With r²SCAN, we obtain for CaRhGeSi2 in I4mm, #107 a ρλ along the worst axis of 17.0 ×10⁻¹⁶ Ω m². With r²SCAN, we obtain for Zr2CoAu in P4/mmm, #123 a width of the hyperbolic region of 0.00 eV and a ⟨ε_2^inter⟩ (800–2500 nm) of 42. In the lab, KNbO3 (P4mm) shows a volume of 12.98 Å³/atom (diffraction). With r²SCAN, we obtain for KNbO3 in P4mm a volume of 13.0 Å³ per atom. With r²SCAN, we obtain for Ba2Ni2Al in C2/c, #15 a bulk modulus K of 28 GPa. Calculations on KAu in Pm-3m, #221 with r²SCAN yield a mean Bader effective charge Q_B of K of 0.78 e and a mean Bader effective charge Q_B of Au of -0.78 e. Calculations on Ag3In in I4/mmm, #139 with r²SCAN yield a d_NN(Ag–Ag) of 2.94 Å and a nearest-neighbour Ag–In distance of 2.95 Å. Calculations on Ca2AgAuP2 in P-6m2, #187 with r²SCAN yield a fraction of incident sunlight absorbed by an opaque specimen of 61 %, a daylight transmittance of a 10 nm film of 24 %, a width of the hyperbolic region of 0.00 eV and a ⟨ε_2^inter⟩ (800–2500 nm) of 4.8. Calculations on Sc5Co4Ir in P4/mmm, #123 with r²SCAN yield a scandium 3d occupation number per atom of 2.0, a normalized first moment of the occupied Sc 3d projected density of states about E_F of -2.01 eV, a cobalt 3d occupation number per atom of 7.9, a normalized first moment of the occupied Co 3d projected density of states about E_F of -1.84 eV, an iridium 5d occupation number per atom of 8.1 and a normalized first moment of the occupied Ir 5d projected density of states about E_F of -2.98 eV. With r2SCAN+rVV10, we obtain for NaLiReBr6 in P-31c, #163 a hole effective mass in the ab plane of 4.8 m_0 and a c-axis hole mass m_h,c of 6.6 m_0. With r2SCAN+rVV10 shifted to the HSE06 gap, we obtain for C7H6N4S in P-1, #2 a n_∞ of 1.91, a high-frequency dielectric constant ε_∞ of 3.65, a n at 589 nm of 2.03, a long-wavelength birefringence of 0.636, a birefringence at 589 nm of 0.822 and a constringence of 6.7. Calculations on BaPtS3 in P6_3/mmc, #194 with r2SCAN shifted to the HSE06 gap yield a calculated blueshift of the absorption onset from the bandgap of 0.64 eV, a direct optical absorption onset E_onset at 10 μm⁻¹ of 2.36 eV, an optical absorption coefficient for vertical transitions at a wavelength of 589 nm of 0.42 per μm and an ideal PCE at 0.5 μm absorber thickness (direct transitions only) of 14.0 %. With r²SCAN, we obtain for VP2 in C2/m, #12 a V-3d N(E_F) per eV per V atom of 0.24 and a P-3p N(E_F) per eV per P atom of 0.033.